Calculated properties

- ScZrCoZn intermetallic (space group P4mm): r2SCAN cell volume per atom 17.3 Å3/atom
- KNaGe2H6 (space group Pm): r2SCAN cell volume per atom 15.6 Å3/atom
- TaNi6Tl intermetallic (space group P4/mmm): r2SCAN cell volume per atom 12.5 Å3/atom
- SiSO (space group I2_12_12_1): r2SCAN+D3(BJ)-ATM cell volume per atom 18.1 Å3/atom
- TiSr2GeO6 (space group Fm-3m): rigid-ion Morse (force field) cell volume per atom 11.6 Å3/atom
- C15 NbCr2 (space group Fd-3m), +1.6% uniaxial strain along [001]: LAK cell volume per atom 14.3 Å3/atom; vs experiment: unstrained NbCr2 (Fd-3m): volume 14.13 Å³/atom (diffraction)
- MoPt2-type Pt2W: r2SCAN+D3(BJ)-ATM cell volume per atom 15.1 Å3/atom
- SnZnNa2STe3 (space group Cm): r2SCAN cell volume per atom 32.8 Å3/atom
- ordered Cd0.8Hg0.2Se (space group R3m), at 8 GPa: Stillinger-Weber (force field) cell volume per atom 24.5 Å3/atom
- AgBaI2Br (space group C2): PBEsol+D3(BJ) cell volume per atom 35.2 Å3/atom
- Sc6RuP2 (scandium ruthenium phosphide) (space group P-62m): r2SCAN cell volume per atom 19.2 Å3/atom
- HfNbP2 (hafnium niobium phosphide) (space group R3m): HSE06 cell volume per atom 16.8 Å3/atom
- NaAgLiSb (sodium silver lithium antimonide) (space group P6_3mc), +1% biaxial strain parallel to (0001): PBEsol cell volume per atom 21.7 Å3/atom
- CaY4Se7 (calcium yttrium selenide) (space group Cm): r2SCAN cell volume per atom 26.3 Å3/atom
- MgYPdAu intermetallic (space group F-43m): SG4 cell volume per atom 19.2 Å3/atom
- HgSe (mercury selenide) (space group P3_221): r2SCAN cell volume per atom 27.8 Å3/atom; vs experiment: HgSe (F-43m): volume 28.15 Å³/atom (diffraction)